Computed values

In the lab, K2TeS3 (P21/c) shows a volume of 31.75 Å³/atom (293 K, diffraction). MACE-MPA-0 (machine-learned potential) gives potassium thiotellurite in Cc a mean atomic volume of 32.7 Å³ per atom.
HSE03 predicts that AlPdPt2 in Fmmm has a mean atomic volume of 14.6 Å³ per atom.
HSE06 predicts that GaCdIr2 in P4/mmm has a mean atomic volume of 15.1 Å³ per atom.
PBEsol predicts that Al3GaN4 in R3m (-1% equibiaxial strain in (0001)) has a mean atomic volume of 10.5 Å³ per atom.
SG4 predicts that RuFe2YLa2Si6 in C2/m has a mean atomic volume of 17.5 Å³ per atom.
r2SCAN predicts that CrNi5 in Cmmm (remark: doubtful) has a mean atomic volume of 10.8 Å³ per atom.
As measured, Ga2Se2Te (I41md) has a volume of 28.26 Å³/atom (diffraction). r2SCAN gives Ga2Se2Te in I4_1md a mean atomic volume of 29.2 Å³ per atom.
As measured, GaPtCa (Pnma) has a volume of 20.14 Å³/atom (diffraction). vdW-DF2 gives GaPtCa in P6_3/mmc a mean atomic volume of 23.1 Å³ per atom.
r²SCAN+rVV10 gives Co3IrHf2 in R-3m (remark: doubtful: the cells may be in different spin or electronic states, so their differences needn't come from the stated change) a mean atomic volume of 14.4 Å³ per atom.
In experiments on unstrained Pd3Sn (Pm-3m), the volume is 15.71 Å³/atom (diffraction). PBEsol predicts that L12 Pd3Sn in Pm-3m (+1% biaxial strain in the (110) plane) has a mean atomic volume of 15.9 Å³ per atom.
r2SCAN gives Cd2OS in I-42d a mean atomic volume of 20.3 Å³ per atom.
PET-OMat-S (machine-learned potential) gives Al4Fe5Si in P4/mmm (+3% equibiaxial strain in (110)) a mean atomic volume of 12.0 Å³ per atom.
PBEsol predicts that SrCaLi2HfSe5 in Cm has a mean atomic volume of 22.8 Å³ per atom.
Stillinger-Weber (force field) gives Hg2Zn4S3Se3 in P3m1 a mean atomic volume of 23.0 Å³ per atom.
LDA gives Ga2Cu6N in Fm-3m a mean atomic volume of 11.5 Å³ per atom.
r2SCAN predicts that Al3Ni5 in Cmmm has a mean atomic volume of 11.3 Å³ per atom.
r2SCAN gives GaInMgO4 in R3m (-1% equibiaxial strain in (0001)) a mean atomic volume of 11.5 Å³ per atom.
PBEsol predicts that SiGe in Fmmm (-1% equibiaxial strain in (001)) has a mean atomic volume of 22.3 Å³ per atom.
When unstrained Rh3Ti (Pm-3m) is measured, the volume is 13.96 Å³/atom (diffraction). HSE03 predicts that L12 Rh3Ti (+3% strain applied along the [111] axis) has a mean atomic volume of 14.0 Å³ per atom.
r²SCAN+D3(BJ) predicts that CaAg2SiSe2S2 in C2 has a mean atomic volume of 22.2 Å³ per atom.
Measurements on Nb (Im-3m) at ambient pressure find a volume of 17.98 Å³/atom (diffraction). HSE06 gives niobium in Fddd (at a pressure of 6 GPa) a mean atomic volume of 17.6 Å³ per atom.
Measurements on CaCl2 (Pnnm) find a volume of 28.09 Å³/atom (diffraction). r²SCAN+D3(BJ) predicts that calcium chloride in R-3m has a mean atomic volume of 27.5 Å³ per atom.
r2SCAN gives NbRhCo3Ni in R3m a mean atomic volume of 12.3 Å³ per atom.
r2SCAN gives Zn3PbS4 in I-42m a mean atomic volume of 22.8 Å³ per atom.